Computed values

[r2SCAN+SOC] Nb2WMo9 (space group Immm) (remark: doubtful): NbMo3–WMo3 mixing energy (Immm endmembers as reference) = -3.029 meV atom⁻¹
[r2SCAN] Bi3O4Cl (space group P4/mmm), on the lattice of Bi3O4Br (remark: without LO-TO splitting): highest Γ-point phonon frequency = 500 cm-1
[WC] Nb4Au3 (space group P6/mmm): average DOS within approximately ±0.4 eV of the Fermi level = 0.949 states/eV per atom
[PBEsol] ScS (space group P-6m2), in the unit cell of ScSe (remark: doubtful): intrinsic resistivity at 300 K = 85 uOhm cm; vs measured: unstrained ScS (Fm-3m): resistivity = 20 μΩ cm (300 K)
[TASK] orthorhombic CsPbBr3: theoretical Eg (direct) = 4.529 eV
[PBEsol] Ni2CuGa (space group P4/mmm) (remark: without LO-TO splitting): highest Γ-point phonon frequency = 279 cm-1
[MACE-MPA-0 (machine-learned potential)] TiCo2Si (space group Fm-3m) (remark: without LO-TO splitting): highest Γ-point phonon frequency = 340 cm-1
[rVV10] MoN2 (space group P-6m2), biaxially strained by -3% in the (0001) plane, cell otherwise fixed: energy relative to the unstrained structure = 39.57 meV atom⁻¹, average of the two in-plane principal stresses (tension taken as positive) = -22.76 GPa
[PBEsol] GaNbO4 (space group I-4), +2% uniaxial strain along [110] (remark: without LO-TO splitting): highest Γ-point phonon frequency = 1009 cm-1
[DD-r2SCANH] MnZrF6 (space group Fm-3m), on the lattice of MnTiF6: highest spin magnetic moment among all atomic sites = 4.438 Bohr magnetons
[MACE-MPA-0 (machine-learned potential)] Lu2SbO2 (space group I4/mmm): heat of formation = -2.9 eV per atom
[LDA] CS2 (space group R-3c), under 4 GPa pressure: volume = 18 Å³/atom